RbY2F7 in Cmmm by r2SCAN+U ΔSCF, scaled to measurement → predicted lowest 4f → 5d excitation energy of Eu²⁺ 3.19 eV
SrCoO3 in P63/mmc by r2SCAN+U → volumetric mass density 5.43 g/cc [experiment: SrCoO3 (perovskite, Pm-3m): density 5.605 g/cm³ (from unit-cell volume)]
monoclinic Ca₃PdSi in C2/m, #12 by DFT-r2SCAN → net spin moment 0.00 μB per atom
Ru Σ7(213̄0) grain boundary with B by our DFT code (PBE) → separation work 5.17 J/m2, Rice–Wang embrittling potency -0.401 eV per solute, segregation energy for the most loosely bound solute -2.14 eV, e_GB 0.377 Å
CsCl-type TlCl by an optimally tuned hybrid with spin-orbit coupling → calculated bandgap energy 2.85 eV [experiment: band gap 3.2 eV (cubic)]
tetragonal ThRu₂SiP in I4mm, #107 by DFT-PBEsol → net spin moment 0.00 μB per atom
AgGeIO6 in P312 by DFT-HSE06 → calculated minimum direct energy gap 2.44 eV
tetragonal CsSrNi₄As₄ in P4/mmm, #123, (001) face, different surface termination, without spin polarization by DFT-PBE → surface energy per unit area 0.45 J/m2
Cu/Co1/Ni3/Co1/Rh1/Zn2 at +2% strain by Quantum ESPRESSO (ultrasoft) → φ 4.16 eV
tetragonal LiB₂PS₂ in I4̄m2, #119 by GW (G0W0 from r2SCAN) → calculated bandgap energy 2.47 eV
NbC on nitride planes Al·Al·Al·Al·Al·Al·Al·Al·Al·Al·Al·Al·Al·Al on GaN at −2% strain, In in channel plane 4 by our DFT code (LDA) (remark: planes in order from the GaN) → carrier density per unit area 25.3 10¹²/cm², avg. barrier height 2.23 eV, buckling height of the least buckled nitride plane 0.58 Å, depth of the confined electron gas 7.69 Å, intersubband spacing 1.15 eV
Mg3NF3 in Pm-3m by r2SCAN+rVV10 → E_ST (hole) 1.03 eV, STH level depth 2.54 eV
K2Te2S in Cc by r2SCAN+rVV10 → ΔE_f -0.89 eV per atom
tetragonal CsCaAl₅Ge₃ in P4mm, #99 by DFT-PBE → net spin moment 0.00 μB per atom
orthorhombic La₂YIr₃Sn₃ in Amm2, #38, (010) face by DFT-PBE → surface energy per unit area 1.06 J/m2
(Zn, Te)-codoped GaSb (10^19.65 and 10^17.55 cm⁻³, respectively) grown at 400 °C with anion share 1 under a hydrogen partial pressure of 10^−1 bar and post-annealed at 400 °C by VASP (PBEsol with hybrid band edges) → base-10 logarithm of the hole concentration per cm³ 19.65, common logarithm of the compensating charge per cubic centimetre 16.97, log₁₀ solid solubility (cm⁻³) 20.21, μ − μ_sat -0.179 eV
AlOF in Pmn21 by DFT-r2SCAN → volumetric mass density 3.67 g/cc, energy of cohesion 5.91 eV per atom
K2NiF4-type Cs₂CdCl₄ in I4/mmm, #139 by DFT-HSE06 → calculated bandgap energy 4.55 eV [experiment: Cs2CdCl4 (Ruddlesden-Popper n=1, I4/mmm): optical gap 4.91 eV (nanostructure, 11 nm, diffuse reflectance UV-vis)]
monoclinic RaPdP in P2₁/c, #14 by DFT-r2SCAN → ΔE_f -1.00 eV per atom
O3-NaScO₂ by DFT-r2SCAN → hydrogenic donor ionization energy E_D 174.85 meV, a_B* of a hydrogen-like donor 3.3 Å, static dielectric constant for point-charge screening 13.7
rhombohedral CdUO₄ in R3̄m, #166, (112̄6) face by band alignment in G0W0 (on r2SCAN's bands) → ionisation potential of the most stable crystal face from one-shot GW 8.19 eV, electron affinity χ at the G_0W_0 level 4.04 eV
hexagonal BaAuBi in P6₃/mmc, #194 by r2SCAN+rVV10 → net spin moment 0.00 μB per atom
Cs2SnO2 in P21/c by r2SCAN+rVV10 → average volume per atom 26.5 A^3/atom
Cs2ZnO2 in P21/c by DFT-r2SCAN → net spin moment 0.00 μB per atom